Within HSE06, ScNbO4 (scandium niobate) (C2/m) is found to have a computed VBM–CBM gap of 4.8 eV. As measured, ScNbO4 (P2/c) has an optical gap of 4.8 eV (from a fit with excitons, not a Tauc plot, at room temperature, by diffuse reflectance, on a powder).
MgRuZn (Imma) was studied in PET-OMat-S (machine-learned potential), where its volume equals 16 Å^3/atom.
LaPdTe (P-6m2) was studied in PBEsol, where its formation energy from the elements equals -1.2 eV atom⁻¹.
Within LDA, Cr2SiMoC4 (P3m1) (remark: doubtful: it includes the strain energy of another functional's geometry) is found to have a formation energy from the elements of 0.4 eV atom⁻¹.
InZn5 (P4/mmm) was studied in PET-OMAD-S (machine-learned potential), where its elastic stiffness c11 equals 75.26 GPa, its elastic stiffness c12 equals 85.88 GPa, its elastic stiffness c13 equals 56.75 GPa, its elastic stiffness c33 equals 94.03 GPa and its elastic stiffness c44 equals -13.20 GPa.
Within r2SCAN, Zr3TiBi2Sb2 (P3m1) is found to have a D(E) averaged from about 0.2 eV below to about 0.2 eV above EF of 0.435 states/eV per atom.
TiPtSi (F-43m) (at 6 GPa) was studied in LDA, where its volume equals 16 Å^3/atom.
MgLu2N (P6_3/mmc) was studied in r2SCAN, where its volume equals 20 Å^3/atom.
Within HSE06, PbCd4Te2Se3 (Cm) is found to have a computed minimum direct band gap of 2.197 eV.
CsAgPo (P4/nmm) (ε_biax = +1% in the (001) plane) was studied in PBEsol+D3(BJ)-ATM+SOC, where its volume equals 34 Å^3/atom.
GaTaO4 (Cmmm) (+2% uniaxial strain along [010]) was studied in SevenNet-l3i5 (machine-learned potential), where its energy relative to the unstrained structure equals 2.360 meV/atom and its longitudinal stress in uniaxial tension (+) or compression (−) equals 3.255 GPa.
Within PBEsol+DMFT, HfZrTi2Ge2Si6 (C2) is found to have a maximum long-time d-shell magnetic moment in the paramagnetic phase of 0.103 Bohr magnetons, a maximum equal-time d-shell moment of 1.623 Bohr magnetons and a mass enhancement factor of 1.060.
PbSiCSn (P3m1) was studied in optB88-vdW, where its D(E) averaged from about 0.2 eV below to about 0.2 eV above EF equals 0.327 states/eV per atom and its mean magnitude of the group velocity on the Fermi surface equals 7.458 10⁵ m/s.
Al3BP3Sb (P3m1) (at 6 GPa) was studied in HSE06, where its D(E) averaged from about 0.2 eV below to about 0.2 eV above EF equals 0.105 states/eV per atom.
TaW5Li4 (Cmmm) was studied in PBEsol, where its volume equals 16 Å^3/atom.
scheelite-type scandium vanadate was studied in HSE06, where its computed VBM–CBM gap equals 4.0 eV. Measurements on ScVO4 (I41/amd) find an optical gap of 3.49 eV (77 K, lowest band of the luminescence excitation spectrum).
CaCu2Si (R-3m) was studied in HSE12s, where its D(E) averaged from about 0.2 eV below to about 0.2 eV above EF equals 0.236 states/eV per atom and its mean magnitude of the group velocity on the Fermi surface equals 8.013 10⁵ m/s.
Fe3CoNi2 (Pmmm) was studied in PET-OMat-S (machine-learned potential), where its G_VRH equals 62.71 GPa, its Young's modulus (Voigt–Reuss–Hill average) equals 166.1 GPa, its Poisson's ratio (Voigt–Reuss–Hill average) equals 0.324, its polycrystalline longitudinal sound velocity equals 5.331 km/s, its polycrystalline transverse sound velocity equals 2.719 km/s and its Debye characteristic temperature from elastic data equals 405.2 K.
Within HISS, MgAlGaSnAs4 (I-4) (at 4 gigapascals) is found to have a computed VBM–CBM gap of 2.3 eV.
Within GW (G0W0 from HSE06), CdHgZn2S4 (Cm) (uniaxially strained by +1.5% along [010]) is found to have a computed VBM–CBM gap of 2.4 eV.
SnSi3 (R-3m) (+1.5% biaxial strain in the (0001) plane) was studied in PBEsol (remark: without LO-TO splitting), where its highest Γ-point phonon frequency equals 470 1/cm.
Within HSE06, Ni2B (I4/mcm) (+2% biaxial strain in the (001) plane, other dimensions held) is found to have a lowest optical phonon frequency at Γ (imaginary shown as negative) of 115.3 1/cm.
D03 Fe3Ge (uniaxially strained by -1.2% along [111]) was studied in HSE06, where its volume equals 13 Å^3/atom. Experiment gives unstrained Fe3Ge (P63/mmc) a volume of 12.21 Å³/atom (diffraction).
CrRh2Sn (I4/mmm) (+2% uniaxial strain along [110]) was studied in optB86b-vdW, where its D(E) averaged from about 0.4 eV below to about 0.4 eV above EF equals 0.619 states/eV per atom, its maximum site-projected spin moment equals 2.816 Bohr magnetons, its energy relative to the unstrained structure equals 4.015 meV/atom and its longitudinal stress in uniaxial tension (+) or compression (−) equals 4.160 GPa.